| crystal | symmetry | case | functional | formation energy per atom [eV/atom] | measured |
|---|---|---|---|---|---|
| LaAc3Fe4O12 | Im-3m | - | HSE06 hybrid DFT | -2.69 | - |
| TaNi3 | I4/mmm | - | r2SCAN meta-GGA | -0.30 | - |
| Ra2AcBiO6 | C2/m | - | r2SCAN meta-GGA | -2.51 | - |
| Mo2MnSi2 | P4/mbm | - | r2SCAN meta-GGA | -0.38 | - |
| K2NbVF6 | I4/m | - | DFT (PBE) | -2.44 | - |
| SbAsBr5F3 | P-1 | - | r2SCAN+D4 | -1.15 | - |
| Ti2NiB2 | Immm | - | r2SCAN meta-GGA | -0.72 | - |
| CdFeS2 | I-42d | - | r2SCAN meta-GGA | -0.63 | - |
| Zr2N2Se | P6_3/mmc | - | r2SCAN+rVV10 | -1.95 | - |
| Na2Mo2O7 | P-31m | - | DFT (PBE) | -2.06 | Na2Mo2O7 (Cmce): formation enthalpy = -2245.1 kJ/mol (298 K) |
| TlCu2Br3 | Cmcm | - | r2SCAN+rVV10 | -0.53 | - |
| Rb2ZrAs2 | Ibam | - | HSE06 hybrid DFT | -0.79 | - |
| La2Fe2S5 | Cmc2_1 | - | r2SCAN meta-GGA | -1.62 | - |
| Ta4Nb2As3 | Amm2 | - | DFT (PBE) | -0.38 | - |
| ScIrSi | P2_13 | - | DFT (PBE) | -0.84 | - |
| N2S3O·H2O | P1 | - | r2SCAN+D4 | -0.26 | - |
| ordered K0.5Li0.5Sn | C2/c | NSP calculation | r2SCAN meta-GGA | -0.26 | - |
| YBr | R-3m | - | r2SCAN+D4 | -1.47 | - |
| Rb2PdH4 | P4_2/mnm | - | DFT (PBE) | -0.29 | - |
| CoMnS2 | P-4m2 | - | r2SCAN meta-GGA | -0.79 | - |
| BaMgZnP2 | P3m1 | - | HSE06 hybrid DFT | -0.93 | - |
| L12 Pt3Sn | Pm-3m | - | DFT (PBE) | -0.37 | formation enthalpy = -200 kJ/mol (give or take 0.022, at 298 K, by direct calorimetry) |
| LaRuP | P4/nmm | - | DFT (PBE) | -1.02 | - |
| NaNi3AlO5 | P2/m | - | r2SCAN meta-GGA | -1.78 | - |